Calculated properties

formula & space group & case & method & remark & result & observed \\
\hline
ordered Na$_{1.5}$Li$_{0.5}$CO$_{3}$ & Cm & - & DFT (PBE) & - & average distance between Na and its 6 nearest neighbours 2.472 Å; average distance between Li and its 6 nearest neighbours 2.327 Å & - \\
ordered Sn$_{0.5}$Ge$_{0.25}$Si$_{0.25}$O$_{2}$ & Cmm2 & - & DFT (PBEsol) & - & a 6.406 Å; lattice constant b 6.422 Å; unit cell dimension c 6.018 Å & - \\
magnesium fluoride & Imma & Mg-site Bi, sublattice concentration 1/8 & DFT (PBE) & - & total magnetic moment per cell 1 μB; maximum site-projected spin moment 0.435 μB & - \\
ordered KBeAs$_{0.5}$P$_{0.5}$ & P-6m2 & As-site Ge, sublattice concentration 1/4 & hybrid DFT (HSE06) & doubtful & total magnetic moment per cell 0.000 μB; maximum site-projected spin moment 0.000 μB & - \\
CdTl$_{2}$GeTe$_{4}$ & I-42m & Tl-site Pb, 12.5% Pb substitution & DFT (PBEsol) & - & calculated highest occupied to lowest unoccupied eigenvalue gap 0.000 eV & - \\
Cd2SSe & P3m1 & neutral Cd interstitial, 36-atom cell, from the pure elements & PET-MAD-S 1.6 (machine-learned potential) & - & E$_{f}$ 1.80 eV & - \\
GeBi$_{2}$Sb$_{2}$Te$_{7}$ & P3m1 & neutral Bi-on-Sb antisite (site 1 of 2), 36-atom supercell & DFT (LDA) & - & calculated highest occupied to lowest unoccupied eigenvalue gap 0.187 eV & - \\
zinc-blende cadmium telluride (110) surface & F-43m & 7.0-Å-thick slab & DFT (PBE) & - & ionization potential (IP) 5.29 eV & ionisation energy 5.8 eV ((110) face) \\